Calculations on Al<sub>3</sub>PSb<sub>2</sub> (Imm2) (biaxial ε<sub>∥</sub> = +1.5%, (001) plane) with r2SCAN yield a volume of 26.6 Å³ per atom.
Calculations on MnPd<sub>5</sub> (P-62m) with LDA (remark: not the ground state) yield a volume of 14.0 Å³ per atom.
Calculations on Sb2S3 (P-3m1) with vdW-DF3-opt1 yield a volume of 24.5 Å³ per atom. As measured, Sb2S3 (Pnma) has a volume of 24.38 Å³/atom (293 K, diffraction).
Calculations on SrLaAu<sub>2</sub>P<sub>2</sub> (P-3m1) with PET-OMAD-S (machine-learned potential) yield a volume of 22.2 Å³ per atom.
Calculations on Cu<sub>2</sub>HgGeS<sub>2</sub>Te<sub>2</sub> (C2) with vdW-DF2 yield a volume of 27.5 Å³ per atom.
With PET-OMat-S (machine-learned potential), we obtain for Al<sub>4</sub>PAs<sub>2</sub>Sb (I-42m) a volume of 24.3 Å³ per atom.
With BEEF-vdW, we obtain for Li<sub>3</sub>N (Pm-3m) (+2% uniaxial deformation along [001]) a volume of 14.7 Å³ per atom. As measured, unstrained Li3N (P6/mmm) has a volume of 11.36 Å³/atom (diffraction).
Calculations on Mg<sub>3</sub>GaN (Pm-3m) with PBEsol yield a volume of 15.5 Å³ per atom.
With HSE06, we obtain for Ca3Ag2Ga (P4/mmm) a volume of 25.9 Å³ per atom.
With LDA, we obtain for 2H-NbSe2 (P63/mmc) (+1.5% biaxial strain in the (0001) plane) a volume of 21.7 Å³ per atom. Experiment gives unstrained NbSe2 (P63/mmc) a volume of 21.44 Å³/atom (diffraction).
With r²SCAN+D3(BJ), we obtain for Hf<sub>2</sub>TiSe<sub>5</sub>S (Cm) a volume of 23.8 Å³ per atom.
Calculations on famatinite (Cu<sub>3</sub>SbS<sub>4</sub>) (biaxial ε<sub>∥</sub> = +1.6%, (100) plane) with PBEsol yield a volume of 19.1 Å³ per atom. Measurements on unstrained Cu3SbS4 (I-42m) find a volume of 19.49 Å³/atom (diffraction).
With HSE06, we obtain for HfCr5Ga2 (P-4m2) a volume of 13.2 Å³ per atom.
With rVV10, we obtain for Sn<sub>4</sub>S<sub>2</sub>Se<sub>5</sub>Te (P3m1) a volume of 26.9 Å³ per atom.
Calculations on ScAuGe (F-43m) (-1.6% uniaxial strain along [111]) with PBEsol yield a volume of 19.6 Å³ per atom. In the lab, unstrained ScAuGe (P63mc) shows a volume of 18.34 Å³/atom (diffraction).
Calculations on Fr<sub>2</sub>AgBiBr<sub>3</sub>Cl<sub>3</sub> (Fmm2) with r²SCAN+D3(BJ)-ATM yield a volume of 33.9 Å³ per atom.